First-principles data

At the r2SCAN meta-GGA level, Pt shows a volume of 15.3 Å³ per atom. As measured, Pt (Fm-3m) has a volume of 15.08 Å³/atom (diffraction).
At the DFT (PBEsol) level, tetragonal HfTiCN in P4/mmm, tetragonal shows a resistivity times mean free path, ρλ (mean over directions) of 10.17 10⁻¹⁶ Ω m², a resistivity times mean free path, ρλ (in the basal plane) of 10.50 10⁻¹⁶ Ω m², a resistivity times mean free path, ρλ (along c) of 9.565 10⁻¹⁶ Ω m², a Poisson's ratio (Hill average) of 0.204, a longitudinal speed of sound in a polycrystal of 7.449 km/s and a transverse speed of sound in a polycrystal of 4.541 km/s. Measurements on HfTiCN (alloy, Fm-3m) find a Poisson's ratio of 0.21 (sound velocity).
At the DFT (PBEsol) level, ScMgGe in P63/mmc (remark: without LO-TO splitting) shows a highest zone-center phonon of 326 cm⁻¹.
According to r2SCAN meta-GGA, hexagonal Nb₂VN₃ in P6̄m2, hexagonal (on the lattice of TaNb2N3) (remark: doubtful) has a density of states within about 0.2 eV of the Fermi level of 0.093 states/eV per atom.